Within DFT-LDA, an atomically thin sheet of SnGeO$_{3}$ [P2$_{1}$/c] (2 layers) is found to have a calculated E$_{g}$^dir of 2.022 eV.
Within r²SCAN, the In$_{2}$GaPSb$_{2}$ (100) surface [I-4m2] (4.4 Å film) is found to have a calculated E$_{g}$^dir of 1.027 eV.
Within MS-B86bl, Bi replacing Te (BiTe) (site 4 of 4) in HgZn$_{7}$S$_{4}$Te$_{4}$ [P3m1] (1 in 12) (remark: doubtful) is found to have a net spin magnetic moment per cell of 0.231 μB and a highest spin moment of any atom of 0.048 μB.
Within r²SCAN, the Fe$_{7}$Co$_{2}$ (0001) surface [P-3m1] (7.3 Å film) is found to have a mean nearest-neighbour (NN) spacing of 2.369 angstrom, a distance between the top and bottom atomic planes of the slab of 6.345 angstrom and a shortest nearest-neighbor distance of 2.348 angstrom.
ZrInAl$_{2}$ [I-4m2] was studied in PET-MAD-S 1.6 (machine-learned potential), where its second-order elastic constant C$_{44}$ equals 77.46 GPa, its isotropic Poisson ratio (VRH) equals 0.188, its longitudinal sound speed in the polycrystalline material equals 5.760 km s⁻¹, its v$_{t}$ (polycrystal) equals 3.571 km s⁻¹ and its θ$_{D}$ from elastic constants equals 440.6 K.
Within r²SCAN, Sb replacing Pb (SbPb) (next to 6 Se) in MgPb$_{5}$S$_{2}$Se$_{4}$ [P-1] (1 in 20) is found to have a calculated widest band gap in the vicinity of the Fermi level of 0.994 eV and a calculated gap between the highest occupied and lowest unoccupied levels of 0.000 eV.
Within GGA-PBEsol, Ru replacing Sc (RuSc) in wolframite-type scandium niobate [P2/c] (1 in 4) (remark: doubtful) is found to have a calculated widest band gap in the vicinity of the Fermi level of 1.347 eV. As measured, ScNbO4 (P2/c) has an optical gap of 4.8 eV (from a fit with excitons, not a Tauc plot, at room temperature, by diffuse reflectance, on a powder).
The (11-20) surface of MgCdSTe [R3m] (10.8 Å film) was studied in HSE, where its mean nearest-neighbour (NN) spacing equals 2.539 angstrom, its distance between the top and bottom atomic planes of the slab equals 9.655 angstrom and its shortest nearest-neighbor distance equals 2.359 angstrom.
Within GGA-PBEsol, a neutral Ga vacancy (site 1 of 4) in InGa4N5 [Cm] (30-atom cell) is found to have a net spin magnetic moment per cell of 3 μB and a highest spin moment of any atom of 0.510 μB.
the TiPo (11-20) surface [P6$_{3}$/mmc] (3.7 Å film) was studied in GGA-PBEsol, where its mean density of states in a window of roughly ±0.4 eV centred on E$_{F}$ equals 2.136 states/eV per atom.
ScCu2Ga3 [P6/mmm] was studied in r²SCAN, where its lattice parameter along the a axis equals 5.147 angstrom, its unit-cell parameter c equals 4.003 angstrom, its volumetric mass density equals 6.893 g cm⁻³, its mean nearest-neighbour (NN) spacing equals 2.573 angstrom and its avg. distance from Ga to its 8 NNs equals 2.533 angstrom.
Within GGA-PBEsol, a (11-20) film of W2Al (about 13 Å thick ({110} on the underlying cubic axes)) is found to have a mean density of states in a window of roughly ±0.2 eV centred on E$_{F}$ of 0.653 states/eV per atom.